At the PBE level, the Zn_{Al} defect (site 2 of 3) in Al₃As₅Ga₃Sb (P3m1) (sublattice concentration 1/12) (remark: doubtful) shows a substitution energy of 0.81 eV. According to HSE06@PBE, the (11-20) surface of NaBiF4 (R-3m) (6.0 Å film) has a VBM depth below vacuum of 7.32 eV. According to LDA, the (11-20) face of GaInSb₂ (P3m1) (thickness t = 9.1 Å) has a VBM depth below vacuum of 5.00 eV. According to PET-OMat-S (machine-learned potential), the W_{V} defect in CoTe₄V (P-6m2) (sublattice concentration 1/4) (remark: doubtful: it includes the strain energy of another functional's geometry) has a substitution energy of 0.90 eV. At the r2SCAN level, GeO₄Zr (I-4m2) shows a theoretical largest E_g near the Fermi energy of 3.878 eV and a theoretical gap between the highest occupied and lowest unoccupied levels of 3.878 eV. At the PBEsol level, the Fe_{Zn} defect in MgO₂Zn (Pmn2₁) (+1% biaxial strain in the (001) plane ({100} in the parent tetragonal cell), 1/8 doping) shows a total magnetization of the cell of 4.074 μ_B and a maximum local spin moment of 3.526 μ_B. At the PBEsol level, the P_{C} defect in CCoMnTe (Pmn2₁) (sublattice concentration 1/8) shows a cell parameter a of 2.984 Å, a b-axis length of 6.857 Å, a c-axis length of 5.416 Å, an average nearest-neighbor distance at the 5-coordinate dopant site of 2.303 Å and a volume change per atom of 1.834 %. At the PBE level, Al₂AsSb (Pmc2₁) (remark: doubtful) shows a mean high-frequency relative permittivity of 10.95 and a static refractive index n(0) averaged over directions of 3.309. According to PBEsol, a (11-20)-oriented film of PbTl (roughly 10 Å in thickness, a {110} face of the cubic parent, outermost lead substituted with tin) has a workfunction of 3.93 eV. According to PET-OMat-S (machine-learned potential), HfMoN₂ (P-6m2) has a lowest zone-center optical phonon frequency (negative if imaginary) of 123.4 cm-1. According to r2SCAN, the C_{N} defect (next to 3 Al and 1 Ga) in AlGa₄N₃P₂ (Cm) (sublattice concentration 1/9) has a D(E) averaged from about 0.4 eV below to about 0.4 eV above E_F of 0.065 states/eV per atom. According to PBEsol, the (11-20) face of CGePbSn (P3m1) (thickness t = 8.1 Å) has an average nearest-neighbor distance of 2.290 Å, a vertical distance between the film's topmost and bottommost nuclei of 7.448 Å and a minimum distance between any two atoms of 2.077 Å. According to PBEsol, the Si_{P} defect in β-BaO₈P₂Zr (sublattice concentration 1/6) has a cell parameter a of 5.310 Å, a c-axis length of 7.431 Å, an average nearest-neighbor distance at the 4-coordinate dopant site of 1.627 Å and a volume change per atom of 0.485 %. According to PBEsol+D3(BJ), the (10-10) face of AlN (thickness t = 8.1 Å) has an E_vac − E_CBM of 3.06 eV. When AlN (wurtzite, P63mc) is measured, the electron affinity is 1.9 eV (298 K). According to B3LYP, KNa₃Se₂ (P-4m2) has a theoretical band gap of 3.31 eV. At the revPBE level, the (100) face of HfO₆SnSr₂ (I4/m) (thickness t = 5.7 Å) (remark: doubtful: it includes the strain energy of another functional's geometry) shows a surface energy per unit area of 0.96 J/m². According to r2SCAN, the Al_{Ge} defect in Ge₃O₈Si (R-3) (sublattice concentration 1/6) has a substitution energy of -2.39 eV. At the PBEsol level, the Oᵢ⁰ defect in Hf₃P₂ (Pnma) (40-atom cell, Hf-rich growth conditions) (remark: doubtful) shows an E_form of -4.27 eV. According to PBE, a two-dimensional crystal of BiSSb₃Se₂Te₃ (remark: doubtful: it includes the strain energy of another functional's geometry) has an enthalpy of mixing from the two-dimensional end members BiSb₃Se₂Te₄ and BiSb₃Se₂S₄ of the same structure type of 8.367 meV/atom. According to PBE, Mg4CdO5 (R-3m) has a cell parameter a of 3.069 Å and a c-axis length of 38.19 Å. At the r2SCAN+rVV10 level, a two-dimensional crystal of SSeSn (P2₁/m) (1 layer thick) shows a VBM depth below vacuum of 6.49 eV. At the PBEsol level, CuPt-ordered AsGa₂Sb (R3m) (remark: doubtful) shows a D(E) averaged from about 0.2 eV below to about 0.2 eV above E_F of 0.026 states/eV per atom. At the PBE level, rock-salt NZr (Fm-3m) shows a cell volume per atom of 12.1 Å³ per atom. When NZr (Fm-3m) is measured, the volume is 11.99 Å³/atom (diffraction). According to r2SCAN, Co₂NiPd (Pmmm) has a net magnetic moment μ of 1.23 μB/atom.